First-principles data

Task: estimate the DFT-r2SCAN result for monoclinic Bi2 O5 Rb4 (P2_1/m).
Answer: r2SCAN-calculated ε_inf 3.31

Q: What does DFT-r2SCAN give for δ-BiB3O6?
A: The r2SCAN-calculated ε_inf is 4.12.
As measured, BiB3O6 (monoclinic, C2) has an electronic permittivity of 2.9 (single crystal, along b, 300 K, polarized IR reflectivity).

Task: estimate the DFT-r2SCAN result for tetragonal Br4 Ca3 F4 Sr1 (P4mm).
Answer: r2SCAN-calculated ε_inf 3.14

Task: estimate the DFT-r2SCAN result for orthorhombic K2 P2 Zr1 (Ibam).
Answer: r2SCAN-calculated ε_inf 5.68

Task: estimate the DFT-r2SCAN result for trigonal As2 La1 Li3 (P-3m1).
Answer: r2SCAN-calculated ε_inf 10.75

Task: estimate the DFT-r2SCAN result for CsZn2(BO3)F2 (R32).
Answer: r2SCAN-calculated ε_inf 2.31

Task: estimate the DFT-r2SCAN result for rhombohedral Ru3 Sb2 Ti2 (R3m).
Answer: r2SCAN-calculated ε_inf 24.53

Q: What does DFT-r2SCAN give for Tl2AgScCl6 (C2/m)?
A: The r2SCAN-calculated ε_inf is 3.97.

Q: What does DFT-r2SCAN give for orthorhombic Al1 Ga1 N2 (Pmn2_1)?
A: The r2SCAN-calculated ε_inf is 4.79.
Experiment gives Al0.5Ga0.5N (alloy, P63mc) an electronic permittivity of 4.4 (film, in the basal plane, infrared ellipsometry).

Q: What does DFT-r2SCAN give for As2TeS2 (P21/c)?
A: The r2SCAN-calculated ε_inf is 9.25.

Q: What does DFT-r2SCAN give for orthorhombic Cu3 Nb1 S2 Se2 (Cmm2)?
A: The r2SCAN-calculated ε_inf is 6.77.

Task: estimate the DFT-r2SCAN result for CsSbO2 (Pma2).
Answer: r2SCAN-calculated ε_inf 3.56